Simulation summary

According to GGA-PBEsol, BiNbO4 (space group Cmmm) (remark: without LO-TO splitting) has a maximum zone-center phonon frequency (no LO-TO splitting) of 731 cm^-1. Experimentally, BiNbO4 (Pnna) has a highest zone-centre phonon of 894 cm⁻¹ (powder, Raman scattering at room temperature).
According to PET-MAD-S 1.6 (machine-learned potential), HgZnSTe (space group R3m) (at 6 GPa) (remark: without LO-TO splitting) has a maximum zone-center phonon frequency (no LO-TO splitting) of 328 cm^-1.
According to PET-OMat-S+D3(BJ) (machine-learned potential), Al3Se2S (space group Cm) (remark: without LO-TO splitting) has a maximum zone-center phonon frequency (no LO-TO splitting) of 469 cm^-1.
At the PET-OMat-S (machine-learned potential) level, Ti3SiGe4 (space group P-43m) (remark: without LO-TO splitting) shows a maximum zone-center phonon frequency (no LO-TO splitting) of 309 cm^-1.
At the GGA-PBE level, a nanosheet of ordered HfS1.5Se0.5 (uniaxial ΔL/L0 = +0.75% along the in-plane direction orthogonal to a shortest lattice vector) (remark: without LO-TO splitting) shows a maximum zone-center phonon frequency (no LO-TO splitting) of 310 cm^-1.
According to PET-OMat-S (machine-learned potential), ordered RuGe0.5Si0.5 (space group P2_1) (uniaxial strain ε = +1.5% along [010]) (remark: without LO-TO splitting) has a maximum zone-center phonon frequency (no LO-TO splitting) of 407 cm^-1.
According to PBE+D3(BJ), Al2SeS (space group R3m) (remark: without LO-TO splitting) has a maximum zone-center phonon frequency (no LO-TO splitting) of 478 cm^-1.
At the GGA-PBE level, ordered In0.5Al0.5 (space group R-3m) (remark: without LO-TO splitting) shows a maximum zone-center phonon frequency (no LO-TO splitting) of 193 cm^-1.
At the GGA-PBE level, vacancy-ordered double perovskite Cs2SnCl6 (space group Fm-3m) (-3% biaxial strain in the (110) plane, other dimensions held) (remark: without LO-TO splitting) shows a maximum zone-center phonon frequency (no LO-TO splitting) of 285 cm^-1. In the lab, unstrained Cs2SnCl6 (vacancy-ordered double perovskite, Fm-3m) shows a highest zone-centre phonon of 308 cm⁻¹ (powder, Raman spectroscopy).
According to PET-MAD-S 1.6 (machine-learned potential), IrCuAl2 (space group P4/mmm) (at 8 GPa) (remark: without LO-TO splitting) has a maximum zone-center phonon frequency (no LO-TO splitting) of 412 cm^-1.
At the PET-OMat-S (machine-learned potential) level, chalcopyrite silver indium selenide (under biaxial strain of +2% in the (001) plane) (remark: without LO-TO splitting) shows a maximum zone-center phonon frequency (no LO-TO splitting) of 191 cm^-1. When unstrained AgInSe2 (I-42d) is measured, the highest zone-centre phonon is 219 cm⁻¹ (single crystal, polarised far-infrared reflectivity at room temperature).
According to BLYP, LuGa3 (space group Pm-3m) (remark: without LO-TO splitting) has a maximum zone-center phonon frequency (no LO-TO splitting) of 156 cm^-1.
At the GGA-PBEsol level, SrSnTe3 (space group P6_3/mmc) (remark: without LO-TO splitting) shows a maximum zone-center phonon frequency (no LO-TO splitting) of 168 cm^-1.
At the GGA-PBE level, Cd2Zn2S3Se (space group P3m1) (remark: without LO-TO splitting) shows a maximum zone-center phonon frequency (no LO-TO splitting) of 311 cm^-1.
According to GFN1-xTB (tight binding), zinc-blende AlP (space group F-43m) (+2.25% biaxial strain in the (001) plane, other dimensions held) (remark: without LO-TO splitting) has a maximum zone-center phonon frequency (no LO-TO splitting) of 341 cm^-1. Experiment gives unstrained AlP (zincblende, F-43m) a zone-centre TO phonon of 54.5 meV.
At the GGA-PBEsol level, ordered W0.5Mo0.5O3 (space group P4cc) (remark: without LO-TO splitting) shows a maximum zone-center phonon frequency (no LO-TO splitting) of 1034 cm^-1.
According to PET-OMat-S (machine-learned potential), Ta2NbSi6 (space group C222) (remark: without LO-TO splitting) has a maximum zone-center phonon frequency (no LO-TO splitting) of 395 cm^-1.
According to MACE-MPA-0 (machine-learned potential), ScAu2MnO4 (space group P-3m1) (remark: without LO-TO splitting) has a maximum zone-center phonon frequency (no LO-TO splitting) of 615 cm^-1.
At the GFN1-xTB (tight binding) level, AlB4N3P2 (space group Cm) (remark: without LO-TO splitting) shows a maximum zone-center phonon frequency (no LO-TO splitting) of 1167 cm^-1.
At the r²SCAN level, lanthanum hexaboride (LaB6) (space group Pm-3m) (remark: without LO-TO splitting) shows a maximum zone-center phonon frequency (no LO-TO splitting) of 1257 cm^-1. In the lab, it shows a highest zone-centre phonon of 1234 cm⁻¹ (powder, Raman scattering).
According to GGA-PBEsol, In2GaAlP4 (space group Cm) (remark: without LO-TO splitting) has a maximum zone-center phonon frequency (no LO-TO splitting) of 425 cm^-1.
According to PET-OMAD-S (machine-learned potential), Zr2GeSiTe8 (space group Pmmm) (remark: without LO-TO splitting) has a maximum zone-center phonon frequency (no LO-TO splitting) of 233 cm^-1.
At the GGA-PBEsol level, ordered Cd0.25Zn0.75S (space group Pm) (under biaxial strain of -2.4% in the (100) plane) (remark: without LO-TO splitting) shows a maximum zone-center phonon frequency (no LO-TO splitting) of 354 cm^-1.
At the DFT-LDA level, NaTl-type LiCd (remark: without LO-TO splitting) shows a maximum zone-center phonon frequency (no LO-TO splitting) of 374 cm^-1.
According to PET-MAD-S 1.6 (machine-learned potential), Mg2Zn3SeTe4 (space group Imm2) (remark: without LO-TO splitting) has a maximum zone-center phonon frequency (no LO-TO splitting) of 315 cm^-1.
According to GGA-PBEsol, Ni2InBi (space group P4mm) (remark: without LO-TO splitting) has a maximum zone-center phonon frequency (no LO-TO splitting) of 212 cm^-1.
At the SevenNet-l3i5 (machine-learned potential) level, barium indium niobate (Ba2InNbO6) (space group P4/mmm) (remark: without LO-TO splitting) shows a maximum zone-center phonon frequency (no LO-TO splitting) of 712 cm^-1.
At the GGA-PBE level, In2TeS (space group Fmmm) (remark: without LO-TO splitting) shows a maximum zone-center phonon frequency (no LO-TO splitting) of 296 cm^-1.
At the PET-OMat-S (machine-learned potential) level, Li2VCo3O8 (space group R3m) (remark: without LO-TO splitting) shows a maximum zone-center phonon frequency (no LO-TO splitting) of 753 cm^-1.
At the DFT-LDA level, Al3AsSb2 (space group Imm2) (under biaxial strain of +2.4% in the (001) plane) (remark: without LO-TO splitting) shows a maximum zone-center phonon frequency (no LO-TO splitting) of 337 cm^-1.
At the DFT-LDA level, cubic perovskite RbMgF3 (space group Pm-3m) (remark: without LO-TO splitting) shows a maximum zone-center phonon frequency (no LO-TO splitting) of 454 cm^-1.
According to GGA-PBEsol, HfZrO4 (space group I41/a) (+4.5% biaxial strain in the (001) plane) (remark: without LO-TO splitting) has a maximum zone-center phonon frequency (no LO-TO splitting) of 640 cm^-1.